DFT results

1. CuO [P42/mmc]: PBE (remark: without LO-TO splitting) highest phonon wavenumber at q = 0 (without LO–TO splitting) 522 cm⁻¹; vs lab value: CuO (monoclinic (tenorite), C2/c): highest zone-centre phonon 625 cm⁻¹ (powder, 300 K, Raman spectroscopy)
2. L10 FeNi, +2.4% biaxial strain in the (001) plane: PBEsol lattice strain perpendicular to the (001) planes -2.411 %
3. ordered PbS0.6Te0.4 [No. 166]: PBEsol lattice constant a 4.323 angstrom, unit-cell parameter c 52.90 angstrom, calculated density 8.071 g cm⁻³, average nearest-neighbor distance ⟨d_NN⟩ 3.034 angstrom
4. Sn4Au [No. 68], +2.4% uniaxial strain along [001], other dimensions held: PET-OMAD-S (machine-learned potential) E(ε) − E(0) 3.760 meV atom⁻¹, uniaxial stress σ (positive in tension) 1.947 GPa